- majindeite (Mg2Mo3O8), temperature: 300: r2SCAN+U lattice thermal conductivity along the c axis at 300 K (BTE, r2SCAN+U) 11.78 W/m·K, Δκ_lat/κ_lat on full isotopic enrichment of every element (r2SCAN+U, 300 K) 5.5 %
- Ti3Se4 in P63/m: PBEsol computed energy gap 0.00 eV [experiment: Ti3Se4 (C2/m): band gap = 0 eV (metallic, no gap)]
- Te4Se in P3121, #152: r2SCAN+rVV10 ρ_calc 5.99 g/cc, decomposition energy (negative if stable) 3 meV/atom, cohesive energy of the solid 2.55 eV atom⁻¹
- W3Te4Se2 in C2/c, temperature: 300: derived from AMSET without the carriers' screening of phonons (r2SCAN's bands fitted to HSE06's, with spin-orbit coupling), and from the phonons' Boltzmann equation (r2SCAN+rVV10) figure of merit zT at 900 K and optimal electron doping, with κ_l scaled from its 300 K value 0.89
- Y2Bi12O14(TeO3)4Te2S in Fmm2, #42: r2SCAN+rVV10 ΔH_f -1.50 eV atom⁻¹
- alpha-Cs2MoO4 in Pnma, #62, temperature: 300: Boltzmann equation in r2SCAN+U r2SCAN+U average phonon linewidth-to-frequency ratio at 300 K 69.1 %
- Na3V5O14 in P-1, #2: r2SCAN+rVV10 ρ_calc 3.38 g/cc, decomposition energy (negative if stable) 20 meV/atom, cohesive energy of the solid 5.60 eV atom⁻¹
- ZnInNS in R3m, #160: r2SCAN+rVV10 volume per atom 17.2 A^3/atom